DFT results

- Cs2RbIr3S6 (Cm, #8): GW (G₀W₀@r2SCAN) calculated VBM–CBM gap 2.15 eV
- Ca3Al2S6 (R3, #146): DFT (PBEsol) calculated VBM–CBM gap 2.32 eV
- Ti2ZnSn (P4/mmm, #123): PBEsol+DMFT calculated VBM–CBM gap 0.00 eV
- La2NbAsO8 (I-4m2, #119), +2% biaxial (100) strain at constant perpendicular cell length: GW (G₀W₀@HSE06) calculated VBM–CBM gap 6.91 eV
- BaPbI (R-3m, #166), uniaxial [11-20] strain of +3%: SOGGA calculated VBM–CBM gap 0.00 eV
- LiPbTeF (P4/nmm, #129), at 6 gigapascals: DFT (PBEsol) calculated VBM–CBM gap 0.95 eV
- Cd4SnTe5 (R3m): MN15-L calculated VBM–CBM gap 0.76 eV
- Si3C (P3m1, #156), at 3 gigapascals: hybrid DFT (HSE06) calculated VBM–CBM gap 0.00 eV
- Rb2V2Br5Cl (Amm2, #38): hybrid DFT (HSE06) (remark: not the ground state) calculated VBM–CBM gap 3.25 eV
- Si4GeSn3 (Cmm2, #35), +3% equibiaxial strain in (001): hybrid DFT (HSE06) (remark: doubtful) calculated VBM–CBM gap 0.26 eV
- InGa3Te3S (P3m1, #156), -2% equibiaxial strain in (0001): r2SCAN+D3(BJ) calculated VBM–CBM gap 1.03 eV
- W3Ta4Mo5 (Imm2, #44): HISS calculated VBM–CBM gap 0.00 eV
- Mg2YSnN (P4/mmm, #123): hybrid DFT (HSE06) calculated VBM–CBM gap 0.00 eV
- Ba3CaTe4 (Cmmm, #65): GLLB-SC calculated VBM–CBM gap 3.16 eV
- GaSn3C3N (Pm, #6): DFT (LDA) calculated VBM–CBM gap 0.57 eV
- Sn3SiGe4 (Cm), at 2 GPa: hybrid DFT (HSE06) calculated VBM–CBM gap 0.00 eV
- Ti4GaGe (P4/mmm, #123), same cell size and shape as V4GaGe: HISS+SOC calculated VBM–CBM gap 0.00 eV
- BaAgBiSe3 (P21/m, #11): DFT (r2SCAN) calculated VBM–CBM gap 1.14 eV
- CoCuW2P4 (P-3m1): HISS+SOC calculated VBM–CBM gap 0.00 eV
- CdZn4S3Te2 (R3m), -0.75% biaxial strain in the (11-20) plane: HISS calculated VBM–CBM gap 1.68 eV
- Pt5In (C2/m, #12): r2SCAN-L calculated VBM–CBM gap 0.00 eV
- zinc-blende gallium(III) antimonide: DSH+SOC calculated VBM–CBM gap 0.64 eV [measured: band gap = 0.67 eV (zincblende, 300 K)]
- La2PtSn3 (Imm2, #44): DFT (PBEsol) calculated VBM–CBM gap 0.00 eV
- PbSnSSe (P2/m), -1% uniaxial strain along [100]: GAM calculated VBM–CBM gap 0.28 eV
- MgTiNi2 (Fm-3m, #225), same cell size and shape as MgZrNi2: hybrid DFT (HSE06) calculated VBM–CBM gap 0.00 eV
- ZnCd3O8 (R-3, #148): r2SCAN+rVV10 calculated VBM–CBM gap 2.15 eV
- W3Mo (Fm-3m): mBEEF calculated VBM–CBM gap 0.00 eV
- NaInGa2S4 (I4/m, #87): hybrid DFT (HSE06) calculated VBM–CBM gap 2.03 eV
- MgPb3Sn2Se6 (P3m1, #156), sheared by +3.6% between the [11-20] and [1-100] axes: HISS (remark: doubtful: the cells may differ in a second way, such as a distortion that only some of them made, so their differences needn't come from the stated change) calculated VBM–CBM gap 0.32 eV
- Cd4PbS5 (R3m, #160): hybrid DFT (HSE06) calculated VBM–CBM gap 2.13 eV
- wurtzite AlSb (P63mc), -2.25% biaxial strain in the (0001) plane: DD-PBE0 calculated VBM–CBM gap 1.34 eV [measured: unstrained AlSb (F-43m): band gap = 1.6 eV]
- Fe8Al (I4/mmm, #139): PBEsol+DMFT calculated VBM–CBM gap 0.00 eV